1. Sc2Ge3S3Te3 (R3m), Mn substituting for Sc (3-fold site), 1 in 6: r2SCAN+rVV10 density of states within about 0.4 eV of the Fermi level 0.125 states/eV per atom, spin polarisation near the Fermi level -0.19 %, net spin moment of the cell 5.002 μB, largest spin moment on one atom 4.364 μB
2. tetragonal RuSn2 (I4/mcm, tetragonal), Mn atom occupying a Ru lattice site (MnRu), 1 in 8: DFT (LDA) density of states within about 0.4 eV of the Fermi level 0.648 states/eV per atom, spin polarisation near the Fermi level -9.42 %, net spin moment of the cell 3.595 μB, largest spin moment on one atom 3.125 μB
3. Co (Fm-3m): PBEsol+SOC density of states within about 0.4 eV of the Fermi level 1.164 states/eV per atom, largest spin moment on one atom 1.631 μB, largest orbital moment on one atom, in size 0.073 μB; vs expt.: Co (cubic close-packed (fcc), nanocrystalline, Fm-3m): ordered moment = 1.8 μB (film, 21.6 nm, for Co, 300 K, SQUID magnetometry)
4. orthorhombic Co5Ga3 (Cmmm, orthorhombic), neutral vacant Co site (VCo) (site 2 of 3), 32-atom cell: DFT (PBEsol) density of states within about 0.4 eV of the Fermi level 0.992 states/eV per atom, spin polarisation near the Fermi level -43.17 %, net spin moment of the cell 15.41 μB, largest spin moment on one atom 1.700 μB
5. Rh2AgSi (P4/mmm), Ge substituting for Si, 1 in 8: DFT (PBEsol) density of states within about 0.4 eV of the Fermi level 0.488 states/eV per atom
6. triclinic Ag17Cu3 (P1, triclinic), Cd atom occupying an Ag lattice site (CdAg) (site 13 of 17), 1 in 34: r2SCAN+rVV10 density of states within about 0.4 eV of the Fermi level 0.244 states/eV per atom
7. rhombohedral CoCu5Sn6 (R-3, rhombohedral), Li atom occupying a Cu lattice site (LiCu) (site 1 of 3), 1 in 20: r2SCAN+rVV10 density of states within about 0.4 eV of the Fermi level 0.428 states/eV per atom
8. NbMo3Se7Te (P1), W substituting for Mo (next to 5 Se and 1 Te), 1 in 6: r2SCAN+D3(BJ)-ATM density of states within about 0.4 eV of the Fermi level 0.356 states/eV per atom
9. orthorhombic AgCa2Sn4Zn3 (C222, orthorhombic), Ga atom occupying a Sn lattice site (GaSn) (site 2 of 3), 1 in 12: DFT (LDA) density of states within about 0.4 eV of the Fermi level 0.259 states/eV per atom
10. hexagonal B6HfNbSc (P-6m2, hexagonal): DFT (r2SCAN) density of states within about 0.4 eV of the Fermi level 0.110 states/eV per atom, shear modulus (Hill average) 248.1 GPa, Young's modulus (Hill average) 561.0 GPa, energy of mixing from Sc2NbB6 and Hf2NbB6 in the P6/mmm structure -32.64 meV/atom, Poisson's ratio (Hill average) 0.131, longitudinal speed of sound in a polycrystal 8.930 km/s
11. rhombohedral CNi3, Zn atom occupying a Ni lattice site (ZnNi), 1 in 24: hybrid DFT (HSE06) density of states within about 0.4 eV of the Fermi level 0.340 states/eV per atom
12. La3InO3 (C2/m), neutral O vacancy (site 2 of 3), 28-atom cell: DFT (PBEsol) (remark: doubtful: it relaxed to a cell whose proportions differ from the given one's by over 8%) density of states within about 0.4 eV of the Fermi level 0.339 states/eV per atom
13. Au5Ag6Zn (Immm): r2SCAN+D4 density of states within about 0.4 eV of the Fermi level 0.259 states/eV per atom
14. monoclinic Ge4Ir3Pt (Pm, monoclinic): GAM density of states within about 0.4 eV of the Fermi level 0.311 states/eV per atom
15. trigonal CuNi3Ti2 (P-3m1, trigonal): DFT (PBEsol) density of states within about 0.4 eV of the Fermi level 0.875 states/eV per atom
16. monoclinic BiCGeSc4 (P21/m, monoclinic), neutral vacant C site (VC), 28-atom cell: hybrid DFT (HSE06) density of states within about 0.4 eV of the Fermi level 0.578 states/eV per atom
17. orthorhombic PtRhV2 (Cmmm, orthorhombic), neutral vanadium antisite on the Pt site, 32-atom cell: HSEsol density of states within about 0.4 eV of the Fermi level 0.670 states/eV per atom
18. orthorhombic Ag4ScY (Cmmm, orthorhombic), neutral vacant Ag site (VAg) (next to 5 Ag, 2 Sc and 3 Y), 36-atom cell: DFT (r2SCAN) density of states within about 0.4 eV of the Fermi level 0.427 states/eV per atom
19. trigonal Ge2Mo3SiTi3 (P31m, trigonal): HISS density of states within about 0.4 eV of the Fermi level 0.494 states/eV per atom
20. tetragonal Pd9Ta2Te (P4/mmm, tetragonal): DFT (r2SCAN) density of states within about 0.4 eV of the Fermi level 0.415 states/eV per atom
21. PdSe2 (Pa-3), Sc substituting for Pd, 1 in 8: rev-vdW-DF2 density of states within about 0.4 eV of the Fermi level 0.601 states/eV per atom
22. tetragonal MoNb3Ru2 (P4/mmm, tetragonal), neutral Ru antisite on the Nb site (RuNb) (14-fold site), 24-atom cell: DFT (PBEsol) density of states within about 0.4 eV of the Fermi level 0.851 states/eV per atom
23. tetragonal AlMoV4 (P4/mmm, tetragonal), neutral vanadium antisite on the Al site, 24-atom cell: DFT (PBEsol) density of states within about 0.4 eV of the Fermi level 1.058 states/eV per atom
24. monoclinic C9Ge5Si2 (Pm, monoclinic), neutral Ge self-interstitial (Ge(i)), 32-atom cell: DFT (PBEsol) density of states within about 0.4 eV of the Fermi level 0.132 states/eV per atom